DFT results

Compound  Symmetry  System  Functional  Remark  Result  lab value
rock-salt HfN  Fm-3m, no. 225  uniaxial [001] strain of +1%  PBEsol  -  density of states within about 0.2 eV of the Fermi energy 0.303 states/eV per atom; mean Fermi speed 10.88 10⁵ m/s; Drude plasma energy ħω_p averaged over directions 9.284 eV; ωp (basal plane) 9.323 eV; Drude ħω_p (c-axis component) 9.204 eV; direction-averaged ρλ 6.482 10⁻¹⁶ Ω m²  HfN (Fm-3m): plasma energy = 8.09 eV (film, 295 K, Drude-Lorentz fit to published optical spectra), plasma energy = 7.3 eV (film, 295 K, Drude-Lorentz fit to published optical spectra)
SrCa  P4/mmm  -  WC  doubtful: the average over energy may be far from the value at the Fermi level itself, and can even change the other way  density of states within about 0.4 eV of the Fermi energy 1.241 states/eV per atom  -